First-principles data

[r²SCAN] CaPtAl2 (Cmcm, #63) (remark: doubtful: it includes the strain energy of another functional's geometry): enthalpy of formation = -0.9 eV per atom
[PET-OMat-S+D3(BJ) (machine-learned potential)] Rb2PdH6 (Fm-3m, #225): enthalpy of formation = -0.3 eV per atom
[PET-OMat-S (machine-learned potential)] HfIr5In4 (P4/mmm): lowest zone-center optical phonon frequency (negative if imaginary) = 36.21 cm^-1
[PET-OMat-S (machine-learned potential)] PtZr3S6Se2 (R-3m, #166), +0.8% [0001] uniaxial strain: volume = 24 A^3/atom
[r2SCAN+D3(BJ)] ordered GaTe0.125Se0.5S0.375 (P3m1, #156), P = 2 GPa: volume = 23 A^3/atom
[GGA-PBEsol] ordered Al0.5Ga0.5N (P3m1, #156), P = 3 GPa: hole effective mass (harmonic mean over directions) = 0.696 mₑ
[GGA-PBEsol] AgAlSe2 (P-4m2, #115): volume = 24 A^3/atom; vs lab value: AgAlSe2 (I-42d): volume = 23.83 Å³/atom (diffraction)
[HSE06] GaAl4P5 (I-4m2) (remark: doubtful: the result may have an error that comes from the set-up or the analysis): E_Hill = 130.0 GPa, second-order elastic constant C11 = 159.0 GPa, second-order elastic constant C12 = 23.99 GPa, second-order elastic constant C13 = 59.97 GPa
[r²SCAN] AlMo (I4_1/amd, #141): density ρ = 6.854 g cm⁻³, avg. NN distance rNN = 2.684 Å, lattice constant a = 4.382 Å, c-axis length = 6.203 Å, smallest separation between any molybdenum atom and another atom = 2.684 Å
[r²SCAN] In2Ti2Al3Sb7 (R3m, #160): enthalpy of formation = -0.2 eV per atom
[r2SCAN+D3(BJ)] cinnabar (HgS) (P3_221, #154): c-axis length = 9.557 Å, density ρ = 7.998 g cm⁻³, avg. NN distance rNN = 2.388 Å, smallest separation between any mercury atom and another atom = 2.388 Å; vs lab value: a = 4.16, c = 9.54 Å (cinnabar), density = 8 g/cm³ (cinnabar, mineral, rounded specific gravity)
[r²SCAN] marcasite-type NiSe2 (Pnnm, #58): DOS within ~0.2 eV of EF = 0.595 states/eV per atom